At the PBEsol level, hexagonal CuLiSn (space group P6_3/mmc) shows a volume of 16 Å3/atom. According to PET-MAD-S 1.6+D3(BJ) (machine-learned potential), In8Te2Se3S3 (space group P3m1) (+1.6% uniaxial strain along [1-100]) has a volume of 30 Å3/atom. According to PET-OMat-S (machine-learned potential), Nb4VC2N3 (space group Cm) has a volume of 11 Å3/atom. At the PET-MAD-S 1.6 (machine-learned potential) level, orthorhombic GeMoSi (space group Cmmm) (uniaxially strained by +2.4% along [001]) shows a volume of 14 Å3/atom. According to r2SCAN, δ-tungsten mononitride has a volume of 10 Å3/atom. When it is measured, the volume is 10.23 Å³/atom (diffraction). At the PBEsol level, cubic O6Pb2SnTi (space group Fm-3m) ((001) plane strained biaxially by -2.25%) shows a volume of 12 Å3/atom. At the MACE-MPA-0 (machine-learned potential) level, trigonal LaYS3 (lanthanum yttrium sulfide) (space group P3m1) shows a volume of 25 Å3/atom. According to PBE, rhombohedral ordered In0.5Ga0.5As (space group R3m) ((0001) plane strained biaxially by -1.5%) has a volume of 26 Å3/atom.